Calculated properties

We ran PET-OMat-S (machine-learned potential) on CdCN₂ (P6₃/mmc) and found that its cell volume per atom is 14 Å^3/atom. As measured, CdCN2 (R-3m) has a volume of 13.10 Å³/atom (diffraction). We ran r²SCAN on MoAu₃ (R3̄m) and found that its cell volume per atom is 17 Å^3/atom. When Pt₂Pd₅ (C2/m) is calculated with EAM (force field) (remark: without LO-TO splitting), the highest phonon wavenumber at q = 0 (without LO–TO splitting) is 203 cm⁻¹. When Rb₂AgLaCl₆ (Fm3̄m) is calculated with HSE06@PBE, the calculated band-gap energy is 4.8 eV. When VTaCTe₂ (P3m1) (constrained to the VTaCSe₂ lattice) is calculated with rVV10, the density of electronic states g(E) within roughly 0.2 eV on either side of the Fermi level is 0.430 states/eV per atom. We ran r²SCAN on La₂CoSiGe (Cm) (-0.8% axial strain in the [100] direction) and found that its cell volume per atom is 23 Å^3/atom. When Na₂AlNiO₄ (P2/m) (P = 2 GPa) is calculated with r²SCAN (remark: not the ground state), the calculated band-gap energy is 0.0 eV. We ran PET-MAD-S 1.6 (machine-learned potential) on BaTaP₂ (R3̄m) and found that its incompressibility is 91 GPa.